Calculated properties

Calculations on Mg4Bi2AsPO12 (Amm2, #38) (at 3 GPa) with r2SCAN (remark: without LO-TO splitting) yield a highest-frequency Γ mode without LO–TO splitting of 1124 1/cm.
Calculations on BeHgS2 (R3m, #160) with PET-OMAD-S (machine-learned potential) (remark: without LO-TO splitting) yield a highest-frequency Γ mode without LO–TO splitting of 591 1/cm.
With rev-vdW-DF2, we obtain for RhSn2 (Fm-3m) (+1% biaxial strain in the (001) plane) (remark: without LO-TO splitting) a highest-frequency Γ mode without LO–TO splitting of 139 1/cm.
Calculations on Hf2GaN (R3m, #160) with HSE06 (remark: without LO-TO splitting) yield a highest-frequency Γ mode without LO–TO splitting of 536 1/cm.
With SevenNet-0+D3(BJ) (machine-learned potential), we obtain for orthorhombic antimony triselenide (Pnma, #62) (remark: without LO-TO splitting) a highest-frequency Γ mode without LO–TO splitting of 193 1/cm. In experiments on Sb2Se3 (Pnma), the highest zone-centre phonon is 213 cm⁻¹ (at 300 K, by Raman spectroscopy, on a single crystal).
With r2SCAN+D3(BJ), we obtain for GaBrI2 (C2/m, #12) (at 1.5 GPa) (remark: without LO-TO splitting) a highest-frequency Γ mode without LO–TO splitting of 286 1/cm.
Calculations on Ca2PtAu (P4/mmm, #123) with HSE06 (remark: without LO-TO splitting) yield a highest-frequency Γ mode without LO–TO splitting of 243 1/cm.
With optB88-vdW, we obtain for ordered Ge0.25Si0.75 (P2/m, #10) (-1.5% biaxial strain in the (010) plane, other dimensions held) (remark: without LO-TO splitting) a highest-frequency Γ mode without LO–TO splitting of 506 1/cm. Experiment gives Ge0.25Si0.75 (diamond-type random alloy, Fd-3m) a highest zone-centre phonon of 502 cm⁻¹ (film, 300 K, Raman scattering).
With HISS, we obtain for nickel disilicide (Fm-3m, #225) (+2.25% biaxial strain in the (110) plane) (remark: without LO-TO splitting) a highest-frequency Γ mode without LO–TO splitting of 351 1/cm.
With PET-OMat-S (machine-learned potential), we obtain for Hf2SiO (P63/mmc) (remark: without LO-TO splitting) a highest-frequency Γ mode without LO–TO splitting of 415 1/cm.
Calculations on silver tetrathiophosphate (P-43m, #215) (+0.5% biaxial strain in the (111) plane) with HSE06 (remark: without LO-TO splitting) yield a highest-frequency Γ mode without LO–TO splitting of 502 1/cm.
Calculations on KNa4Br5 (R-3m) (on the lattice of KNa4Cl5) with PET-MAD-S 1.6 (machine-learned potential) (remark: without LO-TO splitting) yield a highest-frequency Γ mode without LO–TO splitting of 248 1/cm.
Calculations on Cd4HgSe2Te3 (Imm2, #44) with r2SCAN (remark: without LO-TO splitting) yield a highest-frequency Γ mode without LO–TO splitting of 173 1/cm.
With r2SCAN, we obtain for Mg4Zn2Te3S3 (P1, #1) (remark: without LO-TO splitting) a highest-frequency Γ mode without LO–TO splitting of 343 1/cm.
Calculations on BeGePAs (I2_12_12_1, #24) with PBEsol (remark: without LO-TO splitting) yield a highest-frequency Γ mode without LO–TO splitting of 583 1/cm.
With PBEsol, we obtain for V2NAs (P6_3/mmc, #194) (remark: without LO-TO splitting) a highest-frequency Γ mode without LO–TO splitting of 589 1/cm.